[DFT-HSE06] orthorhombic Cr₃C₂ in Cmcm, #63, +3% biaxial strain in the (001) plane: volume = 8.9 Å³/atom; vs experiment: unstrained Cr3C2 (Pnma): volume = 8.98 Å³/atom (diffraction)
[GFN1-xTB (tight binding)] B3 BeTe, +1.6% biaxial strain in the (111) plane: volume = 22.0 Å³/atom
[DFT-PBEsol] tetragonal BaAgAl₆ in P4/mmm, #123: volume = 21.1 Å³/atom
[DFT-PBEsol] tetragonal Pb₄CdS₃Se₂ in I4/mmm, #139, -2.4% uniaxial strain along [001]: volume = 25.4 Å³/atom
[MS0] Ni2Te in P63/mmc: volume = 15.0 Å³/atom
[DFT-r2SCAN] orthorhombic MgPd₃ in Pmmn, #59, at 3 GPa: volume = 15.0 Å³/atom
[rVV10] C9H5N in P-1: volume = 10.8 Å³/atom; vs experiment: volume = 11.28 Å³/atom (120 K, diffraction)
[PET-MAD-S 1.6+D3(BJ) (machine-learned potential)] C18H10Cl2O2S2 in P-1, at 1 GPa: volume = 10.4 Å³/atom; vs experiment: C18H10Cl2O2S2 (P-1) at ambient pressure: volume = 11.20 Å³/atom (130 K, diffraction)
[MACE-MPA-0 (machine-learned potential)] Pt3AuZn4 in P4/mmm: volume = 14.9 Å³/atom
[SevenNet-0+D3(BJ) (machine-learned potential)] cubic Li₂PtH₆ in Fm3̄m, #225: volume = 7.7 Å³/atom
[DFT-r2SCAN] HfTaAl in P63/mmc: volume = 18.2 Å³/atom
[AM05] chalcopyrite AgAlSe₂, +0.5% biaxial strain in the (001) plane: volume = 24.4 Å³/atom; vs experiment: unstrained AgAlSe2 (I-42d): volume = 23.83 Å³/atom (diffraction)
[PET-OMAD-S+D3(BJ) (machine-learned potential)] tetragonal Hg₃SeTe₂ in I4̄m2, #119: volume = 31.5 Å³/atom
[r²SCAN+rVV10] trigonal GeBi₂Sb₂Te₇ in P3̄m1, #164: volume = 32.5 Å³/atom
[DFT-PBEsol] Y2InGaC2O2 in P3m1: volume = 14.4 Å³/atom
[PET-OMat-S (machine-learned potential)] tetragonal CuAlTe₂ in I4̄2d, #122, +0.8% uniaxial strain along [100]: volume = 28.0 Å³/atom
[PET-OMat-S (machine-learned potential)] tetragonal Pt₄Al in I4/m, #87: volume = 15.3 Å³/atom
[DFT-PBEsol] orthorhombic Zn₂SSe in Cmc2₁, #36: volume = 20.8 Å³/atom
[DFT-PBEsol] tetragonal BaAg₂SnSe₄ in I4̄, #82: volume = 26.5 Å³/atom; vs experiment: BaAg2SnSe4 (I222): volume = 27.81 Å³/atom (298 K, diffraction)
[DFT-PBEsol] orthorhombic InGa₆As₅Sb₂ in Imm2, #44: volume = 25.1 Å³/atom
[DFT-r2SCAN] Zr4GeC2Se in P-6m2: volume = 16.6 Å³/atom
[rVV10] hexagonal Xe in P6₃/mmc, #194, -1.2% biaxial strain in the (0001) plane: volume = 53.2 Å³/atom
[SevenNet-l3i5 (machine-learned potential)] Ti3Nb2V2N7 in R3m, at 10 GPa: volume = 9.5 Å³/atom
[DFT (LDA)] tetragonal U₂PN₂ in I4/mmm, #139 (remark: doubtful): volume = 14.1 Å³/atom